Sr2OI2 in Ibam, orthorhombic
functional: r²SCAN+rVV10
atomic volume: 31.3 Å³ per atom
experimental value: volume 31.09 Å³/atom (173 K, diffraction)

AgHg2PBr2 in I-42d, tetragonal
functional: r²SCAN+D4
smallest separation ΔE_min to the next band for near-edge hole states: 0.60 eV
effective hole mass mh* along the direction of smallest mass: 1.16 m0
hole effective mass in the heaviest direction: 1.27 m0
energy separation to the next band at the valence band maximum: 0.67 eV

BiCdSe in R-3m, rhombohedral
functional: r²SCAN+rVV10
crystal density: 7.08 g/cm^3
signed distance to the hull of all other phases (positive above): 93 meV atom⁻¹
E_coh: 2.58 eV/atom
total density of states (TDOS) at EF: 0.01 per eV per atom

LiBaP in P4/nmm, tetragonal
functional: time-dependent LDA
TDDFT principal electron energy-loss peak position: 22.0 eV